Calculated properties

As measured, HgSe (F-43m) has a C44 of 22 GPa (cubic). We ran rVV10 on zincblende HgSe and found that its elastic constant C33 is 50.7 GPa, its elastic constant C44 is 17.1 GPa and its elastic constant C66 is 17.1 GPa. We ran AM05 on HI3O9Sr (space group P2_1/c) and found that its calculated band gap Eg is 3.18 eV. We ran BEEF-vdW on natalyite (NaO6Si2V) and found that its polycrystalline shear modulus G is 67.2 GPa, its effective isotropic Young modulus Y is 168 GPa, its Poisson coefficient ν in the isotropic approximation is 0.247, its elastic constant C11 is 204 GPa, its elastic constant C12 is 81.6 GPa and its elastic constant C13 is 46.7 GPa. Experimentally, B9BaLiO15 (R-3c) has a volume of 11.43 Å³/atom (diffraction). We ran revPBE on B9BaLiO15 (space group R-3c) and found that its volume is 12.3 A^3/atom. When Br3Ga (space group P2_1/c) is calculated with r2SCAN0, the calculated minimum direct energy gap is 5.74 eV. In experiments on Rh3Sc (Pm-3m), a = 3.898 Å (ordered Cu3Au type). We ran RPBE on L12 Rh3Sc and found that its a is 3.956 angstrom. When Ba5In4Te4S7 (space group Imm2) is calculated with RPBE, the formation energy is -1.29 eV per atom. Experimentally, CsLiSO4 (Pnma) has a volume of 16.25 Å³/atom (diffraction). When CsLiSO4 (space group Pnma) is calculated with AM05, the volume is 16.8 A^3/atom. Measurements on CMnO3 (R-3c) find a = 4.777, c = 15.664 Å (rhodochrosite). We ran vdW-DF-cx on calcite-type CMnO3 and found that its a is 4.767 angstrom and its unit-cell edge length c is 15.417 angstrom. Experiment gives AuSn4 (η, PtSn4 type, Aea2) a formation enthalpy of -0.0819 eV/atom. We ran BEEF-vdW, with its ensemble's spread on eta-AuSn4 (space group Ccce) and found that its formation energy is -0.03 eV per atom. Measurements on IIn (Cmcm) find a cohesive energy of 2.35 eV per atom. When IIn (space group Cmcm) is calculated with r2SCAN+rVV10, the crystal cohesive energy is 2.57 eV per atom. When AsS4Tl3 fangite is calculated with rev-vdW-DF2, the formation energy is -0.32 eV per atom. When CaMgO6Si2 (C2/c) is measured, the bulk modulus is 116.4 GPa (ultrasonic interferometry). When diopside (CaMgO6Si2) (space group C2/c) is calculated with r2SCAN, Reuss's bound, as under hydrostatic pressure, the bulk elastic modulus is 113 GPa. As measured, As2Br3Cd4 (Pa-3) has a volume of 27.95 Å³/atom (150 K, diffraction). When As2Br3Cd4 (space group Pa-3) is calculated with r2SCAN meta-GGA, the volume is 28.8 A^3/atom. As measured, AlNbNi2 (Fm-3m) has a = 5.974 Å (Cu2MnAl type). We ran GGA-PBE on AlNbNi2 (space group Fm-3m) and found that its a is 5.996 angstrom. Experiment gives HfTe2 (P-3m1) a = 3.95, c = 6.69 Å (1T). When 1T-HfTe2 (space group P-3m1) is calculated with r2SCANh, the a is 4.014 angstrom and the unit-cell edge length c is 6.996 angstrom. When Cu2Sc (space group I4/mmm) is calculated with AM05, the volume is 14.6 A^3/atom. Experimentally, F2Ni (P42/mnm) has a volume of 11.11 Å³/atom (diffraction). We ran r2SCAN+D4 on rutile-type F2Ni and found that its volume is 10.9 A^3/atom. We ran r2SCAN+U on Ba2NiWO6 (space group Fm-3m) (remark: in its own antiferromagnetic order) and found that its magnetization M is 0.00 μB/atom. In the lab, Cs2HgS8Sn3 (P212121) shows a volume of 30.25 Å³/atom (293 K, diffraction). We ran r2SCAN meta-GGA on Cs2HgS8Sn3 (space group P2_12_12_1) and found that its volume is 32.1 A^3/atom. We ran RPBE on layered perovskite Nb2O7Sr2 (space group Cmc2_1) and found that its formation energy is -2.77 eV per atom. Experimentally, CrO3Sm (Pm-3m) has a volume of 11.50 Å³/atom (diffraction). We ran vdW-DF2 on CrO3Sm (space group Pnma) and found that its volume is 12.2 A^3/atom. Experiment gives C (Fd-3m) a band gap of 5.4 eV (diamond, 300 K). We ran HSE06 hybrid DFT on cubic diamond (C) (geometry optimized with r2SCAN) and found that its calculated band gap Eg is 5.30 eV. Experimentally, HoB2 (P6/mmm) has a = 3.281, c = 3.813 Å (AlB2 type, polycrystal, X-ray diffraction). We ran GGA-PBEsol on HoB2 (space group P6/mmm) and found that its a is 3.257 angstrom and its unit-cell edge length c is 3.796 angstrom.